Computed values

## C2HN3 in P63/mcm
DFT (r2SCAN) results
ε∞ (r2SCAN): 3.21

## TiSnO3 in R3m
hybrid DFT (HSE06) results
remark: without LO-TO splitting
maximum zone-center phonon frequency (no LO-TO splitting): 627 cm^-1
expt.: TiSnO3 (R-3): highest zone-centre phonon = 706 cm⁻¹ (powder, 300 K, Raman)

## Ga11MgNb3O24 in Cm, No. 8, (10-1) face
DFT (r2SCAN) results
surface energy per unit area: 0.99 J m⁻²

## BiFe2GdO6 in Pmc21, No. 26, (100) face
DFT (r2SCAN) results
remark: may be polar
surface energy per unit area: 1.09 J m⁻²

## InO5Ti2 in C2/m, No. 12
revTPSS results
E_form: -2.63 eV/atom

## Ir5Li3NiZn in Cm, No. 8
DFT (PBEsol) results
shear modulus G: 67 GPa
Young's modulus E: 176 GPa

## Co4LaNaP4 in P4/mmm, No. 123, (001) face
DFT (r2SCAN) results
work function: 2.10 eV

## PtHfO4 in Pmn21
DFT (r2SCAN) results
E_form: -2.17 eV/atom

## Au3Pt9Sb16Y3Zr9 in R3m, No. 160
DFT (r2SCAN) results
shear modulus G: 42 GPa
Young's modulus E: 107 GPa

## CeLaN3Sr in P3m1, No. 156
hybrid DFT (HSE06) results
calculated bandgap energy: 2.04 eV

## Al2GaZn2 in I4/mmm, No. 139, spin-orbit: if heavy
linear response in r2SCAN results
λ: 0.60

## Li2AgSb in F-43m
r2SCAN+rVV10 results
E_form: -0.49 eV/atom